Computed values

crystal & space group & system & method & remark & result & measured \\
\hline
Zr$_{3}$HfO$_{8}$ & P$\bar{4}$m2, No. 115 & (001) plane strained biaxially by +1.5%, remaining dimensions unchanged & HSE06@PBE & - & calculated band gap 5.89 eV & - \\
Ni$_{3}$Hf$_{4}$P$_{8}$ & P$\bar{4}$m2, No. 115 & fixed Ti$_{4}$Ni$_{3}$P$_{8}$ cell & PBE & - & average DOS within approximately ±0.4 eV of the Fermi level 0.349 states/eV per atom & - \\
Au$_{5}$Rb & P6/mmm, No. 191 & - & r2SCAN+D3(BJ) & - & average DOS within approximately ±0.2 eV of the Fermi level 0.209 states/eV per atom & - \\
ScBiSTe$_{2}$ & R3m, No. 160 & - & HSE06 & - & calculated band gap 0.84 eV & - \\
C15 ScIr2 & Fd-3m & - & PBE & - & a-axis lattice constant 7.406 Å; mass per unit volume 14.04 g/cm^3; mean nearest-neighbour (NN) spacing 2.769 Å; shortest center-to-vertex distance in the Ir coordination polyhedron 2.618 Å; longest Ir bond length in the first coordination shell 2.618 Å & a = 7.346 Å (C15 Cu2Mg type) \\
InNaCl$_{4}$ & R$\bar{3}$m, No. 166 & at 4.5 GPa & PBE+D3(BJ) & - & average electron effective mass 0.47 m₀ & - \\
MnS & Cmc2$_{1}$, No. 36 & - & WC & - & calculated band gap 1.12 eV & - \\
InGaN2 & P3m1 & +1% biaxial strain in the (10-10) plane & GFN1-xTB (tight binding) & without LO-TO splitting & highest optical phonon frequency at Γ 455 1/cm & - \\
V$_{2}$Te$_{3}$ & R$\bar{3}$, No. 148 & - & r²SCAN & - & magnetic moment 0.82 μ_B/atom & - \\
ZrHfSe$_{2}$Te$_{2}$ & P2/m, No. 10 & - & r2SCAN+D3(BJ) & - & cell volume per atom 28.4 Å³ per atom & - \\
Ti$_{3}$ZrSi$_{8}$ & C222, No. 21 & - & PBE & - & average DOS within approximately ±0.4 eV of the Fermi level 0.356 states/eV per atom & - \\
Al$_{3}$Mo & I4/mmm, No. 139 & - & r²SCAN & - & average DOS within approximately ±0.2 eV of the Fermi level 0.667 states/eV per atom; Fermi-surface average of v$_{F}$ 3.602 10⁵ m/s; second-order elastic constant C$_{11}$ 168.9 GPa; second-order elastic constant C$_{12}$ 195.7 GPa; second-order elastic constant C$_{13}$ 86.45 GPa; second-order elastic constant C$_{33}$ 278.8 GPa & - \\
VWTiN$_{3}$ & Imm2, No. 44 & - & PBEsol & - & average DOS within approximately ±0.2 eV of the Fermi level 0.612 states/eV per atom & - \\
monoclinic ZrO2 & P21/c & +3.6% shear strain between [010] and [001] & HSE06@PBE & - & calculated band gap 5.58 eV & unstrained ZrO2 (P21/c): band gap 5.5 eV \\
HfTiS4 & P-3m1 & - & r2SCAN+D3(BJ) & - & a-axis lattice constant 3.522 Å; lattice parameter c 11.54 Å; mass per unit volume 4.751 g/cm^3; mean nearest-neighbour (NN) spacing 2.479 Å; shortest center-to-vertex distance in the Hf coordination polyhedron 2.513 Å; longest Hf bond length in the first coordination shell 2.513 Å & - \\
TiWO$_{4}$ & Cmmm, No. 65 & uniaxial strain ∥ [010]: +2.4% & PBEsol & - & calculated band gap 0.00 eV & - \\
Sn$_{4}$Se$_{3}$S & Pm$\bar{3}$m, No. 221 & +1.2% (111) biaxial strain & SevenNet-0 (machine-learned potential) & - & energy relative to the unstrained structure 1.137 meV per atom; average in-plane normal stress (+ tensile, − compressive) 0.560 GPa & - \\
Ag$_{3}$Sb & Pmm2, No. 25 & uniaxial strain ∥ [001]: +2% & PBEsol & - & cell volume per atom 18.9 Å³ per atom & unstrained Ag3Sb (Pmm2): volume 18.69 Å³/atom (diffraction) \\
AlB$_{3}$N$_{4}$ & Imm2, No. 44 & at 6 GPa & PBE+D3(BJ) & - & calculated band gap 1.64 eV & - \\
ZnS & P6$_{3}$/mmc, No. 194 & - & PW91 & doubtful: it includes the strain energy of another functional's geometry & structural energy difference relative to the R3m form 342.6 meV per atom & - \\
TiBi$_{2}$MgO$_{6}$ & R3, No. 146 & +0.8% (0001) biaxial strain & LDA & - & cell volume per atom 12.1 Å³ per atom & - \\
Mo$_{2}$W$_{2}$S$_{5}$Se$_{3}$ & P3m1, No. 156 & +1.2% (0001) biaxial strain & GFN1-xTB (tight binding) & doubtful: it relaxed to a cell whose proportions differ from the given one's by over 8% & frequency of the lowest Γ-point optical mode (negative values denote imaginary frequencies) 13.24 1/cm & - \\
AlMn & Pm$\bar{3}$m, No. 221 & - & r²SCAN & doubtful & cell volume per atom 14.0 Å³ per atom & - \\
NbW$_{2}$VS$_{8}$ & Pmm2, No. 25 & +0.8% (010) biaxial strain & PBE+D3(BJ) & - & average DOS within approximately ±0.4 eV of the Fermi level 0.302 states/eV per atom; spin polarization near the Fermi level -16.35 %; max. atomic spin moment m$_{s}$ 0.737 μB; energy relative to the unstrained structure 1.799 meV per atom; average in-plane normal stress (+ tensile, − compressive) 2.069 GPa & - \\
V$_{3}$MoO$_{8}$ & C2/m, No. 12 & - & LDA & - & magnetic moment 0.32 μ_B/atom & - \\
rock-salt BiY & Fm$\bar{3}$m, No. 225 & - & r²SCAN & - & cell volume per atom 31.6 Å³ per atom & - \\
GeCSe4 & C2/m & at 3 GPa & PBEsol & - & cell volume per atom 22.1 Å³ per atom & - \\
NbGaC$_{2}$ & P6$_{3}$mc, No. 186 & - & HSE06@PBE & - & calculated band gap 1.11 eV & - \\
Mo$_{2}$W$_{2}$S$_{7}$Te & P3m1, No. 156 & +0.75% (0001) biaxial strain & PET-OMAD-S+D3(BJ) (machine-learned potential) & - & energy relative to the unstrained structure 1.659 meV per atom; average in-plane normal stress (+ tensile, − compressive) 2.063 GPa & - \\
MoW & R$\bar{3}$m, No. 166 & - & PET-OMat-S (machine-learned potential) & - & E − E(Cmmm ordering) -1.703 meV per atom & - \\
cubic Laves phase Au$_{2}$Na & - & -1% (001) biaxial strain & PBEsol & - & density of states at the Fermi level 0.238 states/eV per atom; average in-plane normal stress (+ tensile, − compressive) -1.074 GPa & - \\
In2GaSb3 & I-4m2 & - & SCAN & - & cell volume per atom 32.7 Å³ per atom & - \\